Formula	Space group	Case	Theory	Remark	Result	experiment
tetragonal V2Ir3Zn	#123	-	optB88-vdW	doubtful: it includes the strain energy of another functional's geometry	E_f -0.51 eV/atom	-
tetragonal Zr2HgAl	#139	-	r²SCAN	-	crystal density 8.442 g/cc; mean nearest-neighbor separation 3.043 Å; unit-cell parameter a 4.358 Å; lattice parameter c 8.495 Å; shortest distance between mercury and a neighbouring atom 3.043 Å	-
trigonal CoNi3SiGe	#156	external pressure of 3 GPa	r²SCAN	-	volume per atom 10.8 Å^3/atom	-
VGeO4	Pmmn	-	LDA+U	-	largest local spin magnetic moment μ_spin 1.020 Bohr magnetons	-
Ti6CO2	P-31m	-	mBEEF	-	E_f -1.49 eV/atom	-
Nb2Se3	P21/m	+3% shear strain between [001] and [010]	GFN1-xTB (tight binding)	-	density of states within about 0.2 eV of the Fermi energy 0.994 states/eV per atom; strain energy 1.746 meV per atom; shearing stress 1.030 GPa	-
rhombohedral NaScTi2O6	#146	cell parameters taken from NaScPb2O6	DD-r2SCANH	-	theoretical E_g 5.60 eV	-
hexagonal Fe3Ir	#194	-	r²SCAN	-	volume per atom 11.0 Å^3/atom	-
ZrIrGa5	P4/mmm	-	v2-sregTM	-	density of states within about 0.2 eV of the Fermi energy 0.373 states/eV per atom	-
BiPTe2S4	P1	at 2 GPa	HSE	doubtful: the cells may differ in a second way, such as a distortion that only some of them made, so their differences needn't come from the stated change	theoretical E_g 1.43 eV	-
4H-germanium	#194	+2% [0001] uniaxial strain	GGA-PBEsol	-	strain energy 3.902 meV per atom; axial stress under uniaxial loading (tensile positive) 2.654 GPa	-
cubic Zr6AuSn	#200	-	HSE	-	density of states within about 0.2 eV of the Fermi energy 0.356 states/eV per atom	-
C10H12As2O4	P-1	-	r2SCAN+D3(BJ)	-	electron band mass 1.72 mₑ	-
tetragonal Pb2SnZn2Se5	#107	-	GGA-PBEsol	-	E_f -0.37 eV/atom	-
tetragonal Zr3In2Ga	#123	-0.75% [100] uniaxial strain	r²SCAN	-	lattice parameter c 12.92 Å; crystal density 7.633 g/cc; mean nearest-neighbor separation 3.010 Å; distance from gallium to the closest atom in its first coordination shell 2.926 Å; first-shell Ga bond distance (max.) 3.120 Å; ⟨ε_⊥⟩ 0.197 %	-
chalcopyrite CuInSe2	I-42d	+1.8% shear strain between [001] and [100]	PET-OMAD-S (machine-learned potential)	-	strain energy 0.769 meV per atom; shearing stress 0.553 GPa	-
tetragonal strontium metaplumbate	#140	cell parameters taken from SrRuO3	r2SCAN-L	-	theoretical E_g 1.02 eV	unstrained SrPbO3 (Pnma): band gap = 1.76 eV (optical)
orthorhombic VTa2NiSi4	#25	external pressure of 3 GPa	HSE	-	theoretical E_g 0.00 eV	-
rhombohedral La4Sn3	#148	cell parameters taken from La4Zn3	r2SCAN+SOC	-	density of states within about 0.4 eV of the Fermi energy 0.646 states/eV per atom	-
tetragonal strontium trisulfide	#113	-	B1WC	-	theoretical E_g (direct) 2.563 eV	-
orthorhombic FePtNi14	#38	-	MACE-MPA-0 (machine-learned potential)	-	K_0 212 GPa	-
orthorhombic ZrNbAl6	#38	cell parameters taken from ZrNbZn6	HSE	-	theoretical E_g 0.00 eV	-
Sr3CaO12	C2	+3.6% shear strain between [010] and [001]	HSE	-	electron band mass 1.25 mₑ	-
hexagonal Cd3S2Te	#186	-	GGA-PBEsol	-	elastic stiffness c44 12.00 GPa; ν (Hill average) 0.374; v_L (polycrystal) 3.671 km/s; transverse elastic wave velocity in the polycrystal 1.646 km/s; θ_D from the mean sound velocity 182.7 K	-